DFT results

orthorhombic IrPt₇ in Cmmm, biaxial ε∥ = -1.5%, (001) plane; WC; N(E) within ~0.2 eV of EF: 1.605 states/eV per atom
CdZnS2 in P3m1, -0.75% uniaxial strain along [1-100]; PET-MAD-S 1.6 (machine-learned potential); V/N: 22.3 A^3/atom
tetragonal HfSnSi₂O₈ in I-4m2, biaxially strained by +2% in the (110) plane, cell otherwise fixed; DFT (LDA); computed minimum vertical band gap: 2.376 eV
monoclinic ZrTiO₄ in C2/m; PET-OMat-S (machine-learned potential) (remark: without LO-TO splitting); maximum zone-center phonon frequency (no LO-TO splitting): 827 cm⁻¹; vs lab value: ZrTiO4 (zirconium titanate, Zr/Ti disordered, Pbcn): highest zone-centre phonon = 790 cm⁻¹ (powder, Raman spectroscopy)